| crystal | space group | case | functional | remark | result | experiment |
|---|---|---|---|---|---|---|
| YAsO3 | R3m | - | r²SCAN | doubtful | lattice thermal conductivity along the c axis at 300 K 6.509 W/(m K) | - |
| Sr₃PCl₃ | Pm3̄m, cubic | - | PBEsol | - | formation energy -2.1 eV per atom | - |
| indium gallium aluminum phosphide In₂Ga₃AlP₆ | P3m1, trigonal | - | r2SCAN+rVV10 | - | calculated smallest direct gap 1.161 eV | - |
| hafnium indium nitride Hf₂In₂N | R3̄m, rhombohedral | - | PET-MAD-S 1.6 (machine-learned potential) | without LO-TO splitting | highest zone-center phonon frequency 513 cm⁻¹ | - |
| RhPt₂Zn intermetallic | P4/mmm, tetragonal | - | HSE12s | - | density of states within about 0.2 eV of the Fermi level 0.592 states/eV per atom; mean Fermi velocity 5.261 10⁵ m/s | - |
| magnesium beryllium zinc sulfide MgBe₂ZnS₄ | P4̄2m, tetragonal | (001) biaxial strain, ε_∥ = +2%, ε_⊥ = 0 | GW (G₀W₀@HSE06) | - | calculated smallest direct gap 5.018 eV | - |
| Ba₂NF | R3̄m, rhombohedral | - | DD-r2SCANH | - | calculated band gap 2.5 eV | - |
| niobium vanadium carbide NbVC | P4/nmm, tetragonal | - | PBEsol | without LO-TO splitting | highest zone-center phonon frequency 676 cm⁻¹ | - |
| Na₂GeN₂ | I4/mmm, tetragonal | - | GAM | doubtful | hole mass (harmonic mean over directions) 2.066 m_e | - |
| β-Ge3N4 | P63/m | -1% biaxial strain in the (10-10) plane | r²SCAN | - | lowest optical phonon at the zone centre (negative if imaginary) 112.8 cm⁻¹; mean electronic relative permittivity 4.731; long-wavelength refractive index (mean over directions) 2.175 | unstrained Ge3N4 (Fd-3m): refractive index 2.4 (Brillouin scattering combined with laser ultrasonics) |
| V3CrSe8 | P-3m1 | - | HSE06 | doubtful: it includes the strain energy of another functional's geometry | formation energy -0.8 eV per atom | - |
| Li3Sb | Fm-3m | - | rMS-RPBEl | - | volume 18 Å³ per atom | volume 17.75 Å³/atom (diffraction) |
| K₃PS₃ | R3m, rhombohedral | - | SevenNet-l3i5 (machine-learned potential) | - | volume 30 Å³ per atom | - |
| TiSiO₄ | I4̄m2, tetragonal | using the TiGeO₄ cell parameters | DD-RSH-CAM | - | calculated band gap 4.9 eV | - |
| strontium gold gallium nitride SrAuGaN | P4/nmm, tetragonal | - | optB88-vdW | doubtful | density of states within about 0.2 eV of the Fermi level 0.265 states/eV per atom | - |
| calcium cadmium tin oxide CaCdSn₃O₈ | Cm, monoclinic | - | r²SCAN | doubtful | hole mass (harmonic mean over directions) 3.649 m_e | - |